{"compound": "BaSr₂Ge₃O₉", "space_group": "P-1", "method": "DD-r2SCANH with spin-orbit coupling", "calculated band gap Eg [eV]": 6.8}
{"compound": "BiReO₅", "space_group": "P-1", "method": "HSE06", "calculated band gap Eg [eV]": 3.4}
{"compound": "In₂₃MoAs₈Te₂₄", "space_group": "Cm", "method": "HSE06", "calculated band gap Eg [eV]": 0.5}
{"compound": "antimony pentoxide", "space_group": "C2/c", "system": "start: r²SCAN", "method": "GW (G0W0 from r2SCAN)", "calculated band gap Eg [eV]": 3.4, "observed": "Sb2O5 (phase not stated): band gap 3.0 eV (anodic passive film on the metal)"}
{"compound": "LaAsS", "space_group": "Pnma", "method": "HSE06", "calculated band gap Eg [eV]": 0.6}
{"compound": "Gd2MoO6", "space_group": "C2/c", "method": "HSE06", "calculated band gap Eg [eV]": 3.5, "observed": "band gap 3.28 eV (powder, absorption edge from reflection spectrum)"}
{"compound": "GeSi7", "space_group": "P21", "method": "r2SCAN+rVV10", "calculated band gap Eg [eV]": 1.1}
{"compound": "Li₁₂Ge₂S₅", "space_group": "R-3m", "method": "r2SCANh", "calculated band gap Eg [eV]": 1.6}
{"compound": "NbIO₆", "space_group": "R-3", "method": "HSE06", "calculated band gap Eg [eV]": 3.2}
{"compound": "La4Y2Cu3P3O6", "space_group": "Cmcm", "method": "HSE06", "calculated band gap Eg [eV]": 1.2}
{"compound": "La₂Al₄O₉", "space_group": "Pbam", "method": "HSE06", "calculated band gap Eg [eV]": 5.3}
{"compound": "Be₄BPS₄", "space_group": "Pmn2₁", "method": "HSE06", "calculated band gap Eg [eV]": 3.0}
{"compound": "Bi₄Nb₁₀WTcO₃₆", "space_group": "P-1", "method": "HSE06", "calculated band gap Eg [eV]": 2.7}
{"compound": "Ge5Si11", "space_group": "P1", "method": "HSE06", "calculated band gap Eg [eV]": 1.1}
{"compound": "Ca₇In₂O₁₀", "space_group": "P-1", "method": "r2SCAN", "calculated band gap Eg [eV]": 3.7}
{"compound": "ScAl", "space_group": "P4", "method": "r2SCAN", "calculated band gap Eg [eV]": 0.0}
{"compound": "Ti4Sn15IrO39F", "space_group": "P1", "method": "r2SCANh", "calculated band gap Eg [eV]": 1.7}
{"compound": "Ba₄O(O₂)₃", "space_group": "P4mm", "method": "HSE06", "calculated band gap Eg [eV]": 3.7}
{"compound": "Mg₂Zn₁₆P₆Se₉", "space_group": "F222", "method": "DD-RSH-CAM with spin-orbit coupling", "calculated band gap Eg [eV]": 1.8}
{"compound": "MgBe₄Te₅", "space_group": "Cmc2₁", "method": "HSE06", "calculated band gap Eg [eV]": 3.0}
{"compound": "ordered Hg₀.₅Cd₀.₅In₂Se₄", "space_group": "F-43m", "method": "HSE06", "calculated band gap Eg [eV]": 0.7}
{"compound": "KCuP2S6", "space_group": "I4/mcm", "system": "no spin", "method": "r2SCAN", "calculated band gap Eg [eV]": 1.1}
{"compound": "Al₈CO₄N₄", "space_group": "P6₃mc", "method": "r2SCAN", "calculated band gap Eg [eV]": 0.0}
{"compound": "Rb₂SrO₂", "space_group": "Pbcn", "method": "HSE06", "calculated band gap Eg [eV]": 3.0}
{"compound": "tin diselenide", "space_group": "Pca2₁", "method": "HSE06", "calculated band gap Eg [eV]": 2.0, "observed": "SnSe2 (P-3m1): band gap 1.03 eV (n-type)"}
{"compound": "Al₂PBr₃", "space_group": "I-42d", "method": "HSE06", "calculated band gap Eg [eV]": 3.9}
{"compound": "Rb₂Si₃O₇", "space_group": "R-3m", "method": "HSE06", "calculated band gap Eg [eV]": 6.8}
{"compound": "InAlP2", "space_group": "Pmc21", "method": "HSE06", "calculated band gap Eg [eV]": 2.2, "observed": "Al0.5In0.5P (alloy, F-43m): smallest direct gap 2.61 eV (film, 6e+17 carriers per cm³, p-type cladding layer in laser structure, photoreflectance)"}
{"compound": "Ag₇Al₇TcHF₃₂", "space_group": "P1", "method": "r2SCAN", "calculated band gap Eg [eV]": 1.1}
{"compound": "LiBaAl₃N₄", "space_group": "I4/m", "method": "HSE06", "calculated band gap Eg [eV]": 3.3}
{"compound": "Bi₃Al₃Mo₂Se₁₃", "space_group": "P312", "system": "nonmagnetic calculation", "method": "HSE06+D3", "calculated band gap Eg [eV]": 1.1}
{"compound": "La4N2F", "space_group": "P-3m1", "method": "PBEsol", "calculated band gap Eg [eV]": 0.0}